r2SCAN+D3(BJ) run on Pt2IrY3Mg3(10-10) slab [P-62m], film thickness 18.9 Å finished: surface formation energy = 1.51 J/m2
PET-MAD-S 1.6 (machine-learned potential) run on ordered Cd0.2Zn0.8S(100) slab [Imm2], film thickness 7.7 Å finished: surface formation energy = 0.49 J/m2
HSE06 run on CsLaSTe [R3m] finished: calculated Eg = 2.33 eV
PBEsol run on In2Si2O7 (indium disilicate) [C2/m], point defect Zn_In, sublattice concentration 1/6 (remark: doubtful: the moment doesn't fit the electron count, so bands are partly filled on this k-mesh) finished: net spin magnetisation per cell = 0.867 Bohr magnetons, maximum atom-resolved spin moment = 0.109 Bohr magnetons
LDA run on PtTe [R-3m], point defect I_Te, sublattice concentration 1/26 finished: density of states N(E) averaged over approximately EF ± 0.4 eV = 0.444 states/eV per atom
r2SCAN run on HfCrCN [P3m1], point defect Hf_Cr× (site 1 of 3), 48 atoms/cell finished: average outward displacement of the defect's nearest neighbors = 0.048 Å, displacement d_max of the most displaced host atom = 0.101 Å
r2SCAN+D3(BJ) run on V3TeSe5 [Cm] finished: density of states N(E) averaged over approximately EF ± 0.4 eV = 0.535 states/eV per atom, alloy formation enthalpy from the C2/m parent compounds VTe2 and VSe2 = -22.16 meV/atom
r2SCAN+rVV10 run on Sc3SnO [P4/mbm], (100) surface, 9.2 Å film finished: surface formation energy = 1.50 J/m2
PBEsol run on Pt2Fe(001) slab [I4_1/amd], film thickness 5.7 Å finished: density of states N(E) averaged over approximately EF ± 0.2 eV = 1.031 states/eV per atom, maximum atom-resolved spin moment = 3.336 Bohr magnetons
HISS run on SnIn12Ca3 [P4/mmm], point defect Pb_In (site 3 of 5), sublattice concentration 1/24 finished: density of states N(E) averaged over approximately EF ± 0.4 eV = 0.403 states/eV per atom
PBEsol run on EuLaI4 [C2/c], Hf substituting for Eu, 1 in 4 finished: spin polarisation of the electronic states near the Fermi level = 33.35 %, net spin magnetisation per cell = 22.95 Bohr magnetons, maximum atom-resolved spin moment = 6.934 Bohr magnetons
r2SCAN run on Zn2Pt7Sr3 [C2/m], point defect In_Zn, sublattice concentration 1/6 finished: density of states N(E) averaged over approximately EF ± 0.4 eV = 0.433 states/eV per atom
PBEsol run on RbSb2(110) slab [C2/m], film thickness 8.0 Å finished: calculated Eg = 0.66 eV
r2SCAN+rVV10 run on NiPt2Co(100) slab [I4/mmm], film thickness 5.7 Å finished: workfunction = 5.18 eV
optB88-vdW run on β-diniobium carbide, point defect Sr_Nb, sublattice concentration 1/18 finished: density of states N(E) averaged over approximately EF ± 0.4 eV = 0.612 states/eV per atom
LDA run on Be2BO3F [R-3c], point defect Sn_B, sublattice concentration 1/6 finished: calculated largest Eg near the Fermi energy = 4.274 eV, calculated ε(lowest unoccupied) − ε(highest occupied) = 0.408 eV
r2SCAN+rVV10 run on MnBaP2S8(10-10) slab [P-3], film thickness 10.0 Å finished: electron affinity (EA) = 5.32 eV
r2SCAN+rVV10 run on Ta3Ru [Fm-3m] finished: density of states N(E) averaged over approximately EF ± 0.4 eV = 0.615 states/eV per atom
optPBE-vdW run on Cu2GeS3 (copper germanium sulfide) [Imm2], point defect Si_Ge, sublattice concentration 1/5 (remark: doubtful: it includes the strain energy of another functional's geometry) finished: substitution energy E_sub = -0.69 eV
r2SCAN run on PdPtBa2(100) slab [P2_1/m], film thickness 17.1 Å finished: workfunction = 2.60 eV
PBEsol run on Heusler-type trimanganese silicide (remark: doubtful) finished: cell volume per atom = 10.8 Å³ per atom [measured: volume 11.71 Å³/atom (diffraction)]
PBEsol run on Zr2TaSe6, neutral Ta vacancy in a sheet, 36-atom cell finished: workfunction = 5.50 eV
WC run on AlMgCa [P-62m] (remark: doubtful: it includes the strain energy of another functional's geometry) finished: ΔHf = -0.20 eV atom⁻¹
r2SCAN run on PdPtSi2 [Pmn21] finished: cell volume per atom = 14.9 Å³ per atom
PBEsol+U run on Cu6Se3SCl4 [R3] (remark: doubtful: it includes the strain energy of another functional's geometry) finished: alloy formation enthalpy from the I213 parent compounds Cu3Se2Cl2 and Cu3S2Cl2 = -0.882 meV/atom
r2SCAN run on TiLa2MgO6 [C2/m], point defect F_O (5-fold site), sublattice concentration 1/18 finished: net spin magnetisation per cell = 1 Bohr magnetons, maximum atom-resolved spin moment = 0.245 Bohr magnetons
optB86b-vdW run on MnNaCs2H6(11-20) slab [P-3m1], film thickness 12.4 Å finished: maximum atom-resolved spin moment = 2.157 Bohr magnetons
r2SCAN run on GaNiFe2 [P4/mmm] finished: density of states N(E) averaged over approximately EF ± 0.4 eV = 0.609 states/eV per atom, spin polarisation of the electronic states near the Fermi level = -46.92 %, Voigt–Reuss–Hill shear modulus = 50.82 GPa, Hill Young's modulus EH = 138.1 GPa, elastic stiffness coefficient c11 = 187.0 GPa, elastic stiffness coefficient c12 = 173.5 GPa
BEEF-vdW run on vacancy-ordered double perovskite cesium tellurium bromide, point defect V_Br×, 36 atoms/cell finished: net spin magnetisation per cell = 1 Bohr magnetons, maximum atom-resolved spin moment = 0.322 Bohr magnetons
CAM-B3LYP run on Li8O2Br3Cl [Amm2] finished: calculated Eg = 9.27 eV
rev-vdW-DF2 run on AgSr2 [Pnma] (remark: doubtful: it includes the strain energy of another functional's geometry) finished: ΔHf = -0.20 eV atom⁻¹
r2SCAN+SOC run on α-tantalum hemicarbide [P-3m1], point defect Na_Ta, sublattice concentration 1/18 (remark: doubtful: it includes the strain energy of another functional's geometry) finished: substitution energy E_sub = 4.51 eV